DFT results

Crystal & Symmetry & Case & expt. & Theory & Remark & ω$_{max}$(Γ) [cm^-1] \\
\hline
rhombohedral ordered InP$_{0.2}$Sb$_{0.8}$ & R3m & - & - & PET-OMAD-S (machine-learned potential) & without LO-TO splitting & 295 \\
orthorhombic TiRu$_2$IrO$_8$ & Pmmm & - & - & SevenNet-0 (machine-learned potential) & without LO-TO splitting & 711 \\
rhombohedral ZnSiN$_2$ & R3m & - & - & PBE+D3(BJ) & without LO-TO splitting & 1006 \\
monoclinic Zr$_8$CN$_7$ & C2/m & - & - & GGA-PBE & without LO-TO splitting & 583 \\
GaAs & - & ε$_{biax}$ = +1.5% in the (001) plane & unstrained GaAs (F-43m): highest zone-centre phonon 268.2 cm⁻¹ (far-infrared ellipsometry) & GGA-PBE & without LO-TO splitting & 259 \\
antiperovskite Ca3SnO & Pm-3m & -1.5% biaxial strain in the (001) plane & - & GGA-PBEsol & without LO-TO splitting & 336 \\
orthorhombic ordered Ge$_{0.25}$Si$_{0.75}$O$_2$ & Immm & at 8 GPa & - & GGA-PBEsol & without LO-TO splitting & 939 \\
LiLaV2O7 & I-4m2 & - & - & PET-OMat-S (machine-learned potential) & without LO-TO splitting & 946 \\